| Crystal | Space group | System | Theory | Remark | Result | observed |
|---|---|---|---|---|---|---|
| NaAl(CO3)(OH)2 (dihydroxyaluminum sodium carbonate) | No. 74 | temperature: 300 K | r2SCAN meta-GGA | - | κ_lat (a axis) 6.6 W m-1 K-1; LTC along the b-axis 2.4 W m-1 K-1; lattice thermal conductivity along [001] 1.9 W m-1 K-1 | - |
| CuGaRhO4 | P4122 | at 300 K | r2SCAN meta-GGA | - | phonon thermal conductivity (κph) 4.9 W m-1 K-1; lattice thermal conductivity without isotope scattering 4.9 W m-1 K-1; lattice contribution to the thermal conductivity with 100 nm grains 3.0 W m-1 K-1; lattice thermal diffusivity αL 1.6 mm²/s; CV per unit volume 3.00 MJ/(m³ K); heat-capacity-weighted anharmonic phonon linewidth as a percentage of frequency 2.7 | - |
| BaSr4Au2O8 | No. 139 | temperature: 600 K | r2SCAN meta-GGA | - | κ_lat (a axis) 2.0 W m-1 K-1; LTC along the b-axis 2.0 W m-1 K-1; lattice thermal conductivity along [001] 2.4 W m-1 K-1 | - |
| Zr2FePtBi2 | No. 122 | temperature: 600 K | r2SCAN meta-GGA | - | phonon thermal conductivity (κph) 3.4 W m-1 K-1; lattice thermal conductivity without isotope scattering 3.4 W m-1 K-1; lattice contribution to the thermal conductivity with 100 nm grains 2.4 W m-1 K-1; lattice thermal diffusivity αL 1.8 mm²/s; CV per unit volume 1.92 MJ/(m³ K); heat-capacity-weighted anharmonic phonon linewidth as a percentage of frequency 1.5 | - |
| stibivanite-2M (VSb2O5) | - | temperature: 600 K | r2SCAN+U | - | phonon thermal conductivity (κph) 1.5 W m-1 K-1; lattice thermal conductivity without isotope scattering 1.5 W m-1 K-1; lattice contribution to the thermal conductivity with 100 nm grains 1.4 W m-1 K-1; lattice thermal diffusivity αL 0.60 mm²/s; CV per unit volume 2.52 MJ/(m³ K); heat-capacity-weighted anharmonic phonon linewidth as a percentage of frequency 5.8 | - |
| GaAlCr2O6 | R3 | at 600 K | r2SCAN+U | - | phonon thermal conductivity (κph) 8.1 W m-1 K-1; lattice thermal conductivity without isotope scattering 8.2 W m-1 K-1; lattice contribution to the thermal conductivity with 100 nm grains 5.6 W m-1 K-1; lattice thermal diffusivity αL 2.0 mm²/s; CV per unit volume 3.97 MJ/(m³ K); heat-capacity-weighted anharmonic phonon linewidth as a percentage of frequency 2.1 | - |
| La2MnTiO6 | P21/c | at 600 K | r2SCAN+U | - | phonon thermal conductivity (κph) 2.0 W m-1 K-1; lattice thermal conductivity without isotope scattering 2.0 W m-1 K-1; lattice contribution to the thermal conductivity with 100 nm grains 1.7 W m-1 K-1; lattice thermal diffusivity αL 0.65 mm²/s; CV per unit volume 3.07 MJ/(m³ K); heat-capacity-weighted anharmonic phonon linewidth as a percentage of frequency 7.9 | - |
| ZnInGaSe2S2 | No. 5 | temperature: 300 K | r2SCAN meta-GGA | - | κ_lat (a axis) 6.8 W m-1 K-1; LTC along the b-axis 9.3 W m-1 K-1; lattice thermal conductivity along [001] 7.1 W m-1 K-1 | - |
| MnPtSe4 | No. 12 | temperature: 300 K | r2SCAN+rVV10 | - | κ_lat (a axis) 5.2 W m-1 K-1; LTC along the b-axis 24 W m-1 K-1; lattice thermal conductivity along [001] 15 W m-1 K-1 | - |
| Ba3MgPtO6 | No. 167 | temperature: 600 K | r2SCAN meta-GGA | - | phonon thermal conductivity (κph) 2.6 W m-1 K-1; lattice thermal conductivity without isotope scattering 2.6 W m-1 K-1; lattice contribution to the thermal conductivity with 100 nm grains 2.1 W m-1 K-1; lattice thermal diffusivity αL 1.0 mm²/s; CV per unit volume 2.56 MJ/(m³ K); heat-capacity-weighted anharmonic phonon linewidth as a percentage of frequency 4.9 | - |
| PtS2 | P63mc | at 300 K | r2SCAN+rVV10 | - | κ_lat (a axis) 140 W m-1 K-1; LTC along the b-axis 140 W m-1 K-1; lattice thermal conductivity along [001] 3.1 W m-1 K-1 | PtS2 (P-3m1): thermal conductivity 85.6 W/(m K) (film, 4 nm, in the basal plane, 295 K, optothermal Raman) |
| Cs2Li2GeO4 | No. 2 | temperature: 300 K | r2SCAN meta-GGA | - | phonon thermal conductivity (κph) 1.1 W m-1 K-1; lattice thermal conductivity without isotope scattering 1.1 W m-1 K-1; lattice contribution to the thermal conductivity with 100 nm grains 0.91 W m-1 K-1; lattice thermal diffusivity αL 0.54 mm²/s; CV per unit volume 1.97 MJ/(m³ K); heat-capacity-weighted anharmonic phonon linewidth as a percentage of frequency 4.4 | - |
| ScGeNbO6 | No. 102 | temperature: 300 K | r2SCAN meta-GGA | - | κ_lat (a axis) 9.6 W m-1 K-1; LTC along the b-axis 9.6 W m-1 K-1; lattice thermal conductivity along [001] 8.7 W m-1 K-1 | - |
| K2ReI6 (potassium hexaiodorhenate) | No. 14 | temperature: 300 K | r2SCAN+rVV10 | - | phonon thermal conductivity (κph) 0.34 W m-1 K-1; lattice thermal conductivity without isotope scattering 0.35 W m-1 K-1; lattice contribution to the thermal conductivity with 100 nm grains 0.30 W m-1 K-1; lattice thermal diffusivity αL 0.33 mm²/s; CV per unit volume 1.06 MJ/(m³ K); heat-capacity-weighted anharmonic phonon linewidth as a percentage of frequency 6.9 | - |
| SrAl2As2O7 | No. 155 | temperature: 600 K | r2SCAN meta-GGA | - | phonon thermal conductivity (κph) 2.3 W m-1 K-1; lattice thermal conductivity without isotope scattering 2.3 W m-1 K-1; lattice contribution to the thermal conductivity with 100 nm grains 2.0 W m-1 K-1; lattice thermal diffusivity αL 0.93 mm²/s; CV per unit volume 2.44 MJ/(m³ K); heat-capacity-weighted anharmonic phonon linewidth as a percentage of frequency 4.0 | - |
| Pt2Si | I4/mmm | at 600 K | r2SCAN meta-GGA | metallic, and in good metals electrons carry most of the heat; by r2SCAN, their part is 170 W/(m K) at 300 K; the lattice part leaves out scattering by electrons, so may be too high | phonon thermal conductivity (κph) 7.7 W m-1 K-1; lattice thermal conductivity without isotope scattering 7.8 W m-1 K-1; lattice contribution to the thermal conductivity with 100 nm grains 6.4 W m-1 K-1; lattice thermal diffusivity αL 3.0 mm²/s; CV per unit volume 2.62 MJ/(m³ K); heat-capacity-weighted anharmonic phonon linewidth as a percentage of frequency 2.7 | - |
| MgHg2CdTe4 | No. 121 | temperature: 300 K | r2SCAN+rVV10 | - | κ_lat (a axis) 0.79 W m-1 K-1; LTC along the b-axis 0.79 W m-1 K-1; lattice thermal conductivity along [001] 0.53 W m-1 K-1 | - |
| chalcopyrite ZnSiAs2 | I-42d | at 300 K | r2SCAN meta-GGA | - | κ_lat (a axis) 23 W m-1 K-1; LTC along the b-axis 23 W m-1 K-1; lattice thermal conductivity along [001] 21 W m-1 K-1 | thermal conductivity 14 W/(m K) (300 K), thermal conductivity 14 W/(m K) (298 K) |
| Ba3YIrO6 | R-3c | at 600 K | r2SCAN meta-GGA | - | κ_lat (a axis) 2.3 W m-1 K-1; LTC along the b-axis 2.3 W m-1 K-1; lattice thermal conductivity along [001] 4.2 W m-1 K-1 | - |
| Cu2InGaS4 | I-4 | at 600 K | r2SCAN meta-GGA | - | phonon thermal conductivity (κph) 3.4 W m-1 K-1; lattice thermal conductivity without isotope scattering 3.4 W m-1 K-1; lattice contribution to the thermal conductivity with 100 nm grains 2.0 W m-1 K-1; lattice thermal diffusivity αL 1.7 mm²/s; CV per unit volume 2.03 MJ/(m³ K); heat-capacity-weighted anharmonic phonon linewidth as a percentage of frequency 6.1 | - |
| LaZr2F11 | No. 72 | temperature: 300 K | r2SCAN meta-GGA | - | phonon thermal conductivity (κph) 1.0 W m-1 K-1; lattice thermal conductivity without isotope scattering 1.0 W m-1 K-1; lattice contribution to the thermal conductivity with 100 nm grains 1.0 W m-1 K-1; lattice thermal diffusivity αL 0.46 mm²/s; CV per unit volume 2.24 MJ/(m³ K); heat-capacity-weighted anharmonic phonon linewidth as a percentage of frequency 7.2 | - |
| Ba3Ru2O9 | No. 167 | temperature: 600 K | r2SCAN meta-GGA | - | phonon thermal conductivity (κph) 1.1 W m-1 K-1; lattice thermal conductivity without isotope scattering 1.1 W m-1 K-1; lattice contribution to the thermal conductivity with 100 nm grains 0.96 W m-1 K-1; lattice thermal diffusivity αL 0.40 mm²/s; CV per unit volume 2.72 MJ/(m³ K); heat-capacity-weighted anharmonic phonon linewidth as a percentage of frequency 7.3 | - |
| Sr2YFeO5 | No. 36 | temperature: 600 K | r2SCAN+U | - | phonon thermal conductivity (κph) 2.1 W m-1 K-1; lattice thermal conductivity without isotope scattering 2.1 W m-1 K-1; lattice contribution to the thermal conductivity with 100 nm grains 1.8 W m-1 K-1; lattice thermal diffusivity αL 0.75 mm²/s; CV per unit volume 2.74 MJ/(m³ K); heat-capacity-weighted anharmonic phonon linewidth as a percentage of frequency 5.1 | - |
| Ge(SeO3)2 | No. 14 | temperature: 300 K | r2SCAN meta-GGA | - | phonon thermal conductivity (κph) 10 W m-1 K-1; lattice thermal conductivity without isotope scattering 10 W m-1 K-1; lattice contribution to the thermal conductivity with 100 nm grains 6.0 W m-1 K-1; lattice thermal diffusivity αL 4.8 mm²/s; CV per unit volume 2.11 MJ/(m³ K); heat-capacity-weighted anharmonic phonon linewidth as a percentage of frequency 1.3 | - |
| BaPdRhO6 | No. 149 | temperature: 600 K | r2SCAN meta-GGA | - | κ_lat (a axis) 3.4 W m-1 K-1; LTC along the b-axis 3.4 W m-1 K-1; lattice thermal conductivity along [001] 1.4 W m-1 K-1 | - |
| AgPd2S3 | P-3m1 | at 600 K | r2SCAN meta-GGA | - | κ_lat (a axis) 1.1 W m-1 K-1; LTC along the b-axis 1.1 W m-1 K-1; lattice thermal conductivity along [001] 0.41 W m-1 K-1 | - |
| Sc2VTe4 | No. 8 | temperature: 600 K | r2SCAN+rVV10 | - | phonon thermal conductivity (κph) 2.1 W m-1 K-1; lattice thermal conductivity without isotope scattering 2.1 W m-1 K-1; lattice contribution to the thermal conductivity with 100 nm grains 1.6 W m-1 K-1; lattice thermal diffusivity αL 1.4 mm²/s; CV per unit volume 1.49 MJ/(m³ K); heat-capacity-weighted anharmonic phonon linewidth as a percentage of frequency 2.9 | - |
| MgHgSe2 | P21/m | at 300 K | r2SCAN+rVV10 | - | κ_lat (a axis) 1.8 W m-1 K-1; LTC along the b-axis 1.3 W m-1 K-1; lattice thermal conductivity along [001] 1.7 W m-1 K-1 | - |
| Zn2Sn2SbP3 | No. 5 | temperature: 300 K | r2SCAN+rVV10 | - | phonon thermal conductivity (κph) 18 W m-1 K-1; lattice thermal conductivity without isotope scattering 20 W m-1 K-1; lattice contribution to the thermal conductivity with 100 nm grains 6.4 W m-1 K-1; lattice thermal diffusivity αL 12 mm²/s; CV per unit volume 1.56 MJ/(m³ K); heat-capacity-weighted anharmonic phonon linewidth as a percentage of frequency 0.52 | - |
| BaTb2O4 | No. 62 | temperature: 300 K | r2SCAN meta-GGA | - | κ_lat (a axis) 4.0 W m-1 K-1; LTC along the b-axis 8.5 W m-1 K-1; lattice thermal conductivity along [001] 3.6 W m-1 K-1 | - |
| TiFeRuGe | No. 216 | temperature: 600 K | r2SCAN meta-GGA | - | phonon thermal conductivity (κph) 12 W m-1 K-1; lattice thermal conductivity without isotope scattering 12 W m-1 K-1; lattice contribution to the thermal conductivity with 100 nm grains 9.1 W m-1 K-1; lattice thermal diffusivity αL 3.7 mm²/s; CV per unit volume 3.13 MJ/(m³ K); heat-capacity-weighted anharmonic phonon linewidth as a percentage of frequency 0.58 | - |
| Y3CuGeSe7 | No. 173 | temperature: 300 K | r2SCAN meta-GGA | - | κ_lat (a axis) 1.3 W m-1 K-1; LTC along the b-axis 1.3 W m-1 K-1; lattice thermal conductivity along [001] 1.4 W m-1 K-1 | - |